Simulation summary

We ran HSE06@PBE on a (11-20) slab of ordered Cd0.5Hg0.5S in R3m (film thickness 6.2 Å) and found that its computed smallest direct gap is 2.168 eV.

We ran DFT (PBE) on a (11-20) slab of ScTlSe2 in R-3m (film thickness 7.8 Å) and found that its computed smallest direct gap is 1.512 eV.

We ran HSE06@PBE on a (11-20) slab of ordered CdSe0.5Te0.5 in R3m (film thickness 9.1 Å) and found that its computed smallest direct gap is 1.945 eV.

When BN (hexagonal (layered), P63/mmc) is measured, the smallest direct gap is 6.42 eV (film, 300 K, photocurrent excitation spectroscopy). We ran LAK on the (110) surface of BN in F-43m (5.1 Å film) and found that its computed smallest direct gap is 4.222 eV.

When ordered Sn0.5Si0.5O2 in Cmmm is calculated with PBE0@PBE, the computed smallest direct gap is 4.783 eV.

Measurements on bulk GeS (Pnma) find a smallest direct gap of 1.6 eV (single crystal, room-temperature absorption). We ran optB86b-vdW on a two-dimensional (2D) nanosheet of orthorhombic germanium monosulfide in Pnma (3-layer slab) and found that its computed smallest direct gap is 1.494 eV.

We ran hybrid DFT (HSE06) on a (010) slab of Lu2YN3 in Immm (film thickness 7.2 Å) and found that its computed smallest direct gap is 1.235 eV.

We ran DFT (PBE) on ordered In0.4Al0.6As in R3m and found that its computed smallest direct gap is 0.765 eV.

We ran HSE06@PBE on ordered CsBr0.5Cl0.5 in R-3m and found that its computed smallest direct gap is 5.780 eV.

As measured, bulk SiC (3C, F-43m) has a smallest direct gap of 6.0 eV (298 K). We ran DFT (LDA) on a (10-10) slab of 4H-silicon carbide (H-passivated thin film, t = 10.7 Å) and found that its computed smallest direct gap is 2.505 eV.

We ran DFT (PBE) on the (11-20) surface of Ge5Si2C in P3m1 (7.5 Å film) and found that its computed smallest direct gap is 0.552 eV.

When a (100) slab of ordered AlP0.2As0.8 in I-4 (film thickness 17.8 Å) is calculated with HSE06@PBE, the computed smallest direct gap is 1.069 eV.

When GaTe (C2/m) is measured, the band gap is 1.67 eV (nanostructure, 4 layers, room-temperature photoluminescence peak). We ran HSE06@PBE on a two-dimensional (2D) nanosheet of monoclinic gallium telluride in C2/m (1L) and found that its computed smallest direct gap is 1.768 eV.

When Mg0.5Zn0.5O (alloy, P63mc) is measured, the band gap is 4.5 eV (film). We ran DFT (PBE) on a (100) slab of ordered Mg0.5Zn0.5O in Pmmn (film thickness 7.6 Å) and found that its computed smallest direct gap is 0.539 eV.

We ran PBE0@PBE on a two-dimensional (2D) nanosheet of Hf2ZrS6 in C2/m (2-layer slab) and found that its computed smallest direct gap is 2.849 eV.

As measured, bulk GaSe (P-6m2) has a smallest direct gap of 2.13 eV (10 K, quoted from Cingolani 1988). When a two-dimensional (2D) nanosheet of 2H ε-gallium selenide (2-layer slab) is calculated with HSE06@PBE, the computed smallest direct gap is 2.255 eV.

Measurements on bulk SiO2 (P42/mnm) find an optical gap of 8.75 eV (single crystal, 290 K, optical absorption threshold). When a (0001) slab of α-quartz silica in P3_221 (film thickness 5.5 Å) is calculated with HSE06@PBE, the computed smallest direct gap is 5.544 eV.

In the lab, Ga2O3 (C2/m) shows a smallest direct gap of 4.9 eV (β, ARPES). We ran HSE06@PBE on beta-gallium oxide and found that its computed smallest direct gap is 4.100 eV.

Experimentally, bulk BiTeI (P-3m1) has a band gap of 0.38 eV. When a sheet of BiTeI in P3m1 (2 layers) is calculated with DFT (LDA), the computed smallest direct gap is 1.355 eV.

When GaTeCl in Pnnm is calculated with HSE06+D3(BJ)-ATM, the computed smallest direct gap is 3.216 eV.

When bulk BaSnS2 (monoclinic, P21/c) is measured, the band gap is 2.4 eV. When a (010) slab of BaSnS2 in P2_1/c (film thickness 18.7 Å) is calculated with HSE06@PBE, the computed smallest direct gap is 2.626 eV.

When bulk AlN (wurtzite, P63mc) is measured, the band gap is 6.2 eV (300 K, direct). We ran DFT (PBEsol) on the (10-10) surface of wurtzite AlN in P63mc (10.8 Å film) and found that its computed smallest direct gap is 2.723 eV.

We ran SCAN on a (010) slab of GaAl2As3 in Imm2 (film thickness 18.3 Å) and found that its computed smallest direct gap is 1.853 eV.

In experiments on bulk LiGaS2 (orthorhombic Pna21), the band gap is 4.15 eV (single crystal, optical absorption). We ran HSE06@PBE on the (10-10) surface of LiGaS2 in P-3m1 (15.3 Å film) and found that its computed smallest direct gap is 2.417 eV.

When a (11-20) slab of InAl2N3 in P3m1 (film thickness 9.8 Å) is calculated with DFT (PBE), the computed smallest direct gap is 1.129 eV.

We ran DFT (PBEsol) on a (100) slab of HfSnO4 in Cmmm (film thickness 13.6 Å) and found that its computed smallest direct gap is 1.593 eV.

When a (11-20) slab of Al2GaP2As in P3m1 (film thickness 3.9 Å) is calculated with GLLB-SC, the computed smallest direct gap is 3.535 eV.

Measurements on CuGaO2 (Pna21) find an optical gap of 1.47 eV (at an unstated temperature, by diffuse reflectance, on a powder). We ran PBE+D3(BJ) on 2H-copper gallium oxide and found that its computed smallest direct gap is 1.735 eV.

When a sheet of WMoO4 in Cm (2 layers) is calculated with HSEsol, the computed smallest direct gap is 2.334 eV.

In the lab, bulk HfO2 (monoclinic, P21/c) shows a smallest direct gap of 5.61 eV (powder, 300 K, diffuse reflectance). When a (010) slab of baddeleyite-type hafnium oxide (film thickness 5.2 Å) is calculated with optB88-vdW, the computed smallest direct gap is 2.142 eV.

In the lab, bulk MgSiO3 (enstatite, Pbca) shows a band gap of 8.8 eV (300 K, normal-incidence specular reflectance). We ran HSE06@PBE on a (0001) slab of akimotoite (magnesium metasilicate) (film thickness 18.3 Å) and found that its computed smallest direct gap is 5.548 eV.

When bulk AlP (F-43m) is measured, the smallest direct gap is 3.62 eV (experimental value from Madelung's handbook). When the (110) surface of zinc-blende AlP in F-43m (17.4 Å film) is calculated with PBEsol+D3, the computed smallest direct gap is 1.479 eV.